Calculated properties

| Formula | Space group | measured | Method | Remark | E_f [eV per atom] |
|---|---|---|---|---|---|
| rhombohedral SbI3 | R-3 | formation enthalpy -0.2601 eV/atom (298 K) | r2SCAN+rVV10 | doubtful: it includes the strain energy of another functional's geometry | -0.66 |
| InGaAs2 | P3m1 | - | PBE | - | -0.26 |